Computed values

N12-SX run on Pb5S4Te (space group Immm) finished: calculated energy gap = 0.76 eV
mTASK run on tetragonal ReGaSi (space group P4/nmm, tetragonal), (110) slab, 6.7 Å thin film finished: work function Φ = 3.80 eV
r2SCAN run on tetragonal Ca₂Ir₂GaSi (space group P4mm, tetragonal), substitutional Y impurity at the Ca site (8-fold site), 1 out of 8 finished: lattice parameter a = 4.194 angstrom, length of lattice vector c = 6.903 angstrom, average distance from the dopant site to its 8 nearest neighbors = 3.026 angstrom, volume change per atom = -0.613 %
r2SCAN run on monoclinic RuBi₂O₆ (space group C2/m, monoclinic), substitutional Ge impurity at the Bi site (8-fold site), 1 out of 8 finished: ΔE_sub = -0.47 eV
r2SCAN run on α-nickel molybdate finished: formation energy from the elements = -1.84 eV/atom; vs measured: formation enthalpy = -251.3 kcal/mol (298 K)
HSE06 run on rhombohedral Ga₂AlB₂As₅ (space group R3m, rhombohedral), (112̄0) slab, 3.7 Å thin film finished: electron affinity = 3.75 eV
HSE06 run on Cs3Ag3As2 (space group R-3m) finished: Voigt–Reuss–Hill shear modulus = 6.83 GPa, Hill-averaged Young's modulus = 18.26 GPa, C11 = 28.29 GPa, C12 = 9.34 GPa, C13 = 14.82 GPa, C33 = 36.74 GPa
HSE12s run on tetragonal Zr₆PdIn (space group I4/mmm, tetragonal), (100) slab, 11.0 Å thin film finished: average DOS within approximately ±0.2 eV of the Fermi level = 1.024 states/eV per atom
HSE06 run on Ti7Al (space group Fm-3m) finished: average DOS within approximately ±0.4 eV of the Fermi level = 0.986 states/eV per atom
PBEsol run on marrite (AgPbAsS₃) finished: atomic volume = 22.3 Å³/atom; vs measured: volume = 22.90 Å³/atom (diffraction)
r2SCAN run on rhombohedral Ti₄SnTe₈ (space group R3̄m, rhombohedral), substitutional Se impurity at the Te site (4-fold site), 1 out of 16 finished: lattice parameter a = 7.658 angstrom, length of lattice vector c = 22.70 angstrom, average distance from the dopant site to its 4 nearest neighbors = 2.656 angstrom, volume change per atom = -1.622 %
LDA run on monoclinic YInGeS₄ (space group P2₁, monoclinic), substitutional Br impurity at the S site (site 1 of 4), 1 out of 16 finished: calculated E_gap (HOMO-LUMO) = 0.019 eV
PBEsol run on MgAuP (space group P3m1), neutral P vacancy (7-fold site), 24-atom cell, from the pure elements finished: defect formation energy = 1.66 eV
r²SCAN+D3(BJ) run on trigonal scandium(III) sulfide (space group P3̄m1, trigonal), free-standing 2D crystal, 2 ML finished: hole conductivity effective mass (directional harmonic mean) = 1.123 m_0
r2SCAN run on monoclinic Ca₂Ag₃AuGe₂S₈ (space group P2, monoclinic) finished: Ag–neighbour distance averaged over the 5 closest atoms = 2.700 angstrom, Au–neighbour distance averaged over the 5 closest atoms = 2.747 angstrom
rVV10 run on monoclinic SnFBr (space group P2₁/m, monoclinic), free-standing 2D crystal, layer number N = 1 finished: energy of cleavage = 0.62 J/m2
BEEF-vdW run on monoclinic GeSi₅ (space group P2₁/m, monoclinic), (001) slab, slab thickness 9.5 Å, H-passivated finished: calculated minimum vertical band gap = 1.260 eV
r²SCAN+rVV10 run on Rb2Ag2SeTe (space group P-6m2), Pb substituting for Ag (next to 3 Te), 1 in 8 finished: ΔE_sub = 1.38 eV
HSE06 run on trigonal CdZn₅S₄Te₂ (space group P3m1, trigonal), substitutional As impurity at the S site (site 4 of 4), 1 out of 16 (remark: doubtful: it includes the strain energy of another functional's geometry) finished: ΔE_sub = 2.40 eV
HSE12+SOC run on tetragonal ZrW₂MoN₂ (space group P4mm, tetragonal) finished: calculated energy gap = 0.00 eV
r²SCAN+rVV10 run on monoclinic Sc₂NiCu₆ (space group C2/m, monoclinic), (100) slab, 10.9 Å thin film finished: surface formation energy = 2.16 J/m2
r2SCAN run on cubic tungsten trioxide (space group Pm3̄m, cubic) finished: bulk modulus B_0 = 255 GPa; vs measured: WO3 (P21/c): bulk modulus = 27 GPa
HSE06 run on triclinic Rb₂K₂LiAgAs₂ (space group P1̄, triclinic) (remark: doubtful: it includes the strain energy of another functional's geometry) finished: formation energy from the elements = -0.47 eV/atom
r2SCAN run on rhombohedral Cu₃Al₄ (space group R3̄m, rhombohedral), (112̄0) slab, 7.0 Å thin film finished: work function Φ = 4.43 eV
HSE06 run on chalcopyrite silver gallium telluride, substitutional Lu impurity at the Ag site, 1 out of 8 finished: calculated largest energy gap near the Fermi level = 1.002 eV, calculated E_gap (HOMO-LUMO) = 0.000 eV; vs measured: undoped AgGaTe2 (chalcopyrite, I-42d): band gap = 1.32 eV (300 K)
PBEsol run on In5Al (space group Cmmm), neutral In vacancy (site 1 of 3), 36-atom cell, Al-rich (remark: doubtful) finished: defect formation energy = 0.16 eV
HSE06 run on tetragonal Hf₃ZrC₄ (space group P4/mmm, tetragonal), (110) slab, 11.6 Å thin film finished: work function Φ = 4.22 eV
r2SCAN run on Cd2HgS2Se (space group Imm2), P substituting for Se, 1 in 5 finished: lattice parameter a = 4.176 angstrom, lattice parameter b = 4.213 angstrom, length of lattice vector c = 18.04 angstrom, average distance from the dopant site to its 4 nearest neighbors = 2.485 angstrom, volume change per atom = -0.960 %
HSE06 run on tetragonal Pd₄NiAl₅ (space group P4/mmm, tetragonal), (110) slab, 6.3 Å thin film finished: work function Φ = 4.77 eV
r²SCANh run on tetragonal Zn₂SnSiN₄ (space group I4̄, tetragonal) finished: calculated largest energy gap near the Fermi level = 2.638 eV, calculated E_gap (HOMO-LUMO) = 2.638 eV
r²SCAN+D3(BJ)-ATM run on monoclinic Nb₂Mo₂S₇Se (space group Pm, monoclinic), neutral S-site vacancy (site 6 of 7), cell size N_atoms = 24 finished: average DOS within approximately ±0.4 eV of the Fermi level = 0.437 states/eV per atom
BLYP run on cubic Ba₂LaRhO₆ (space group Fm3̄m, cubic) finished: magnetic moment per atom = 0.20 μB/atom